DFT results

Task: estimate the r²SCAN result for ScCeO3Cl (C2/m, No. 12).
Answer: mean atomic volume 16.5 Å3/atom

Q: What does r²SCAN give for Sr3MgZn (Cmcm)?
A: The mean atomic volume is 37.5 Å3/atom.

Experimentally, BeF2 (P6222) has a volume of 12.43 Å³/atom (diffraction).
Q: What does r²SCAN give for alpha-cristobalite-type BeF2?
A: The mean atomic volume is 11.7 Å3/atom.

Task: estimate the r²SCAN result for Al13Pt9Sr4 (P-6m2, No. 187).
Answer: mean atomic volume 18.7 Å3/atom

Q: What does r2SCAN+U give for PuAgNaBr6 (P-31c, No. 163)?
A: The mean atomic volume is 31.2 Å3/atom.

Q: What does r²SCAN give for Hf2CaTeO8 (Cmmm, No. 65)?
A: The mean atomic volume is 12.6 Å3/atom.

Q: What does r²SCAN give for SnHgLi6 (R-3m, No. 166)?
A: The mean atomic volume is 17.6 Å3/atom.

Task: estimate the r2SCAN+rVV10 result for C15H20O2 (Cc, No. 9).
Answer: mean atomic volume 8.8 Å3/atom

Q: What does r²SCAN give for FrBrF4 (Immm, No. 71)?
A: The mean atomic volume is 20.6 Å3/atom.

Task: estimate the r2SCAN+rVV10 result for C12H18Br2N2O2 (P-1, No. 2).
Answer: mean atomic volume 10.1 Å3/atom

Task: estimate the r²SCAN result for In2Ba3Ge2 (Immm, No. 71).
Answer: mean atomic volume 34.7 Å3/atom

Q: What does r2SCAN+U+rVV10 give for CsNiRhBr6 (P312)?
A: The mean atomic volume is 33.1 Å3/atom.

Q: What does r²SCAN give for MnCo2Ni5 (Fmm2)?
A: The mean atomic volume is 10.9 Å3/atom.

Q: What does r²SCAN give for Ti4C3P (P63/mmc)?
A: The mean atomic volume is 11.3 Å3/atom.

Task: estimate the r2SCAN+rVV10 result for Bi6PtRh (C2/m, No. 12).
Answer: mean atomic volume 29.0 Å3/atom

Task: estimate the r²SCAN result for Ga5Ca (Immm, No. 71).
Answer: mean atomic volume 19.8 Å3/atom

Q: What does r²SCAN give for Am2CuRbS4 (Cmcm, No. 63)?
A: The mean atomic volume is 24.5 Å3/atom.

Task: estimate the r2SCAN+rVV10 result for LiCuIn2Se4 (I-4).
Answer: mean atomic volume 24.9 Å3/atom

Task: estimate the r²SCAN result for CaRb3F6 (P-1, No. 2).
Answer: mean atomic volume 20.1 Å3/atom

Q: What does r2SCAN+U give for CdCr2P4O14 (P-1, No. 2)?
A: The mean atomic volume is 11.6 Å3/atom.

Task: estimate the r2SCAN+rVV10 result for FrHCl2 (Immm, No. 71).
Answer: mean atomic volume 34.6 Å3/atom

Q: What does r2SCAN+U+rVV10 give for VInBr3 (Pnma, No. 62)?
A: The mean atomic volume is 27.6 Å3/atom.

Q: What does r²SCAN give for NiRhZnIn (Pmmm)?
A: The mean atomic volume is 14.2 Å3/atom.

Task: estimate the r2SCAN+rVV10 result for Ba3GeCl2 (Immm).
Answer: mean atomic volume 35.5 Å3/atom